Calculations on cubic spinel indium zinc sulfide with hybrid DFT (HSE06) yield a computed minimum direct band gap of 2.48 eV. As measured, ZnIn2S4 (hexagonal, P63mc) has a band gap of 2.4 eV (powder, UV-vis diffuse reflectance).
Calculations on Y3ScO6 (space group R-3) with hybrid DFT (HSE06) yield a computed minimum direct band gap of 6.22 eV.
Calculations on chalcopyrite-type zinc tin antimonide with r2SCAN+rVV10 yield a computed minimum direct band gap of 0.25 eV and a computed band gap including spin-orbit coupling of 0.00 eV. When it is measured, the band gap is 0.4 eV (chalcopyrite, 298 K) and the band gap is 0.4 eV.
With hybrid DFT (HSE06), we obtain for RbAs (space group P2_12_12_1) a computed minimum direct band gap of 1.29 eV.
With hybrid DFT (HSE06), we obtain for Na2HgGeO4 (space group I-4) a computed minimum direct band gap of 3.05 eV.
Calculations on chalcopyrite BeGeAs2 with hybrid DFT (HSE06) yield a computed minimum direct band gap of 1.71 eV and a computed band gap including spin-orbit coupling of 1.18 eV.
Calculations on tetragonal dizinc titanate with hybrid DFT (HSE06) yield a computed minimum direct band gap of 4.18 eV. Measurements on Zn2TiO4 (cubic inverse spinel, Fd-3m) find an optical gap of 3.44 eV (direct Tauc plot, phase assigned within multiphase powder, diffuse reflectance Tauc plot).
Calculations on Mg2HgZn2Se5 (space group I-4m2) with r2SCANh yield a computed minimum direct band gap of 1.95 eV, a computed band gap including spin-orbit coupling of 1.85 eV, a density of 5.08 g/cm^3 and an energy relative to the most stable decomposition products of 16 meV atom⁻¹.
Calculations on Gd2MgPtO6 (space group P21/c) with hybrid DFT (HSE06) yield a computed minimum direct band gap of 3.91 eV.
Calculations on YScO3 (space group Pnma) with hybrid DFT (HSE06) yield a computed minimum direct band gap of 6.33 eV and a computed band gap including spin-orbit coupling of 6.33 eV. As measured, YScO3 (phase not stated) has a band gap of 5.8 eV (film, co-sputtered on Ge).
With r2SCAN+rVV10, we obtain for ordered GeSe0.5S0.5 (space group P2_1/m) a computed minimum direct band gap of 1.21 eV. Experiment gives GeSe0.5S0.5 (alloy, Pnma) a smallest direct gap of 1.38 eV (polarised absorption and photoreflectance).
With r2SCANh, we obtain for barium gallate (BaGa2O4) (space group P6_3) a computed minimum direct band gap of 4.65 eV, a computed band gap including spin-orbit coupling of 4.64 eV, a density of 5.18 g/cm^3 and an energy relative to the most stable decomposition products of 6 meV atom⁻¹.